Computed values

1. B$_3$P$_3$Pd (Amm2, No. 38): DFT-PBE average volume per atom 16 Å³ per atom
2. lithium gallate (P4/mmm, No. 123): LAK average volume per atom 9 Å³ per atom [measured: LiGaO2 (Pna21): volume = 10.75 Å³/atom (diffraction)]
3. PtAgCuNi (Pmmm): DFT-PBE average volume per atom 14 Å³ per atom
4. chromium phosphide (I4/mmm, No. 139): DFT-PBEsol average volume per atom 14 Å³ per atom [measured: CrP (Pnma): volume = 12.47 Å³/atom (diffraction)]